DFT results

Calculations on tetragonal Pt<sub>3</sub>Ni<sub>2</sub>In intermetallic [P4/mmm] with PET-OMat-S (machine-learned potential) (remark: without LO-TO splitting) yield a highest optical phonon frequency at Γ of 209 cm^-1.
Calculations on triclinic SbCl<sub>2</sub>Br [P1] with LDA (remark: without LO-TO splitting) yield a highest optical phonon frequency at Γ of 274 cm^-1.
Calculations on TaMo3Au2 [Amm2] with r2SCAN (remark: without LO-TO splitting) yield a highest optical phonon frequency at Γ of 230 cm^-1.
Calculations on orthorhombic TiTaMoAl intermetallic [Pmmm] with PBEsol (remark: doubtful: it relaxed to a cell whose proportions differ from the given one's by over 8%; without LO-TO splitting) yield a highest optical phonon frequency at Γ of 363 cm^-1.
With PBEsol, we obtain for insizwaite (PtBi<sub>2</sub>) (remark: without LO-TO splitting) a highest optical phonon frequency at Γ of 145 cm^-1.
With PBEsol, we obtain for cubic NbFe<sub>2</sub>In intermetallic [Fm-3m] (remark: without LO-TO splitting) a highest optical phonon frequency at Γ of 255 cm^-1.
With r2SCAN, we obtain for monoclinic Ag<sub>2</sub>InGaSe<sub>2</sub>Te<sub>2</sub> [C2] (ε<sub>biax</sub> = +3% in the (001) plane) (remark: without LO-TO splitting) a highest optical phonon frequency at Γ of 205 cm^-1.
Calculations on tetragonal Au2ZnGeS4 [No. 121] with PBEsol (remark: without LO-TO splitting) yield a highest optical phonon frequency at Γ of 345 cm^-1.
With SevenNet-0 (machine-learned potential), we obtain for cubic TaCu<sub>3</sub> intermetallic [Pm-3m] (remark: without LO-TO splitting) a highest optical phonon frequency at Γ of 229 cm^-1.
Calculations on cubic WCu<sub>3</sub> intermetallic [Pm-3m] (fixed WRu<sub>3</sub> cell) with HSE03 (remark: without LO-TO splitting) yield a highest optical phonon frequency at Γ of 175 cm^-1.
Calculations on hexagonal tungsten molybdenum selenide WMo<sub>3</sub>Se<sub>8</sub> [P-6m2] (under uniaxial strain of +0.75% in the [11-20] direction) with r2SCAN+D3(BJ) (remark: without LO-TO splitting) yield a highest optical phonon frequency at Γ of 356 cm^-1.
With vdW-DF-C09, we obtain for trigonal AsSeCl [P3m1] (ε<sub>biax</sub> = -1.5% in the (0001) plane) (remark: without LO-TO splitting) a highest optical phonon frequency at Γ of 291 cm^-1.
With r2SCAN, we obtain for In2Ga2PSb3 [R3m] (remark: without LO-TO splitting) a highest optical phonon frequency at Γ of 334 cm^-1.
With r2SCAN, we obtain for trigonal Ni<sub>2</sub>Sn<sub>3</sub> intermetallic [P-3m1] (fixed Ni<sub>2</sub>In<sub>3</sub> cell) (remark: without LO-TO splitting) a highest optical phonon frequency at Γ of 191 cm^-1.
With HSE06, we obtain for cubic ZnPd<sub>2</sub>Cu intermetallic [Fm-3m] (ε<sub>biax</sub> = -0.8% in the (110) plane) (remark: without LO-TO splitting) a highest optical phonon frequency at Γ of 217 cm^-1.
Calculations on cubic rubidium lithium rhodium fluoride Rb<sub>2</sub>LiRhF<sub>6</sub> [Fm-3m] with PET-OMat-S+D3(BJ) (machine-learned potential) (remark: without LO-TO splitting) yield a highest optical phonon frequency at Γ of 509 cm^-1.
Calculations on orthorhombic Al<sub>2</sub>Ga<sub>2</sub>SbAs<sub>3</sub> [Pmm2] with PBEsol (remark: without LO-TO splitting) yield a highest optical phonon frequency at Γ of 368 cm^-1.
Calculations on tetragonal zirconium cobalt arsenide Zr<sub>2</sub>CoAs<sub>4</sub> [P-4m2] with HSE06 (remark: without LO-TO splitting) yield a highest optical phonon frequency at Γ of 355 cm^-1.
Calculations on tetragonal nickel aluminum germanide NiAlGe [P4/nmm] with MACE-MPA-0 (machine-learned potential) (remark: without LO-TO splitting) yield a highest optical phonon frequency at Γ of 317 cm^-1.
With PET-OMat-S (machine-learned potential), we obtain for rhombohedral Zn<sub>4</sub>Hg<sub>3</sub>S<sub>6</sub>Se [R3m] (under 1 GPa) (remark: without LO-TO splitting) a highest optical phonon frequency at Γ of 326 cm^-1.
Calculations on monoclinic TeBr<sub>3</sub> [Cm] (under 1.5 GPa) with PET-OMat-S+D3(BJ) (machine-learned potential) (remark: without LO-TO splitting) yield a highest optical phonon frequency at Γ of 225 cm^-1.
With PBEsol, we obtain for tetragonal Ta<sub>3</sub>Cr<sub>5</sub> intermetallic [P4/mmm] (remark: without LO-TO splitting) a highest optical phonon frequency at Γ of 345 cm^-1.
With HSE06, we obtain for tetragonal ZnSc<sub>2</sub>GeN<sub>4</sub> [I-4] (remark: without LO-TO splitting) a highest optical phonon frequency at Γ of 715 cm^-1.
Calculations on rock-salt CaO [Fm-3m] with PBEsol (remark: without LO-TO splitting) yield a highest optical phonon frequency at Γ of 274 cm^-1. Experimentally, it has a highest zone-centre phonon of 295 cm⁻¹ (infrared dielectric response).